First-principles data

According to r2SCAN+D3(BJ), S2 Se1 Sn2 Te1 (P3m1) (-0.5% uniaxial strain along [1-100]) (remark: without LO-TO splitting) has a highest optical phonon frequency at Γ of 317 cm^-1. At the DD-r2SCANH level, Ba1 O2 Zn1 (Cmcm) (+2% biaxial strain in the (010) plane, other dimensions held) shows a theoretical energy gap of 4.73 eV. At the DFT-PBEsol level, As1 Ge1 P1 Zn1 (Cc) shows a formation enthalpy of -0.17 eV atom⁻¹. At the GW (G0W0 from HSE06) level, Tl3VO4 (Imm2) (+0.75% uniaxial strain along [100]) (remark: doubtful: the step to a band edge, which was taken from another method's bands, may not hold here) shows a theoretical energy gap of 3.75 eV. At the CHGNet 0.3.0 (machine-learned potential) level, Mg3 Se4 Zn1 (Amm2) shows an atomic volume of 27.3 Å³/atom. According to DFT-PBEsol, BN (F-43m) has a static dielectric constant ε0 of 6.9. In experiments on BN (F-43m), the static permittivity is 7.1 (300 K, infrared reflectivity). According to AM05, Pd1 Rh1 Ti4 (P4/mmm) (-2% biaxial strain in the (001) plane) has an electronic DOS in a window of about ±0.2 eV centered on the Fermi energy of 0.683 states/eV per atom, an E_strain of 7.191 meV per atom and an average in-plane stress (tensile positive) of -3.588 GPa. According to DFT-r2SCAN, 6H-ZnS (P63mc) (remark: without LO-TO splitting) has a highest optical phonon frequency at Γ of 341 cm^-1. When ZnS (F-43m) is measured, the highest zone-centre phonon is 276.9 cm⁻¹ (inelastic neutron scattering at room temperature). At the mBJ level, TaMnCoAl (F-43m) (remark: doubtful) shows a hole eff. mass (directional harmonic avg.) of 0.701 mₑ. According to DFT-PBEsol, ScZrRhCu (F-43m) (+2.25% biaxial strain in the (001) plane, other dimensions held) has a lowest optical-branch frequency at the BZ center (negative for an imaginary mode) of 67.95 cm^-1. At the HSEsol level, Hf1 Rh2 Sb2 Zr1 (R3m) shows a theoretical energy gap of 1.51 eV. According to PBEsol+D3(BJ), Mg2Si (Fm-3m) has an atomic volume of 20.3 Å³/atom. When Mg2Si (Fm-3m) is measured, the volume is 21.34 Å³/atom (diffraction). According to DFT-r2SCAN, Mg1 S1 Se1 Zn1 (P63mc) (at 1 GPa) has a dilatation ΔV/V of -1.527 %. At the DFT-PBEsol level, B1 AlN shows a static dielectric constant ε0 of 18.4. When AlN (phase not stated) is measured, the static permittivity is 8.5 (ceramic, solid-phase sintered). According to DFT-PBEsol, As1 Mo6 Si1 (Pm-3) has an intrinsic resistivity at 300 K of 14.9 μΩ-cm. At the DFT-r2SCAN level, Al1 Au1 In4 Te8 (P-42m) (on the lattice of AgIn4AlTe8) shows an average distance from each atom to its closest neighbor of 2.728 angstrom and an average nearest-neighbor distance at the 4-coordinate Au site of 2.754 angstrom.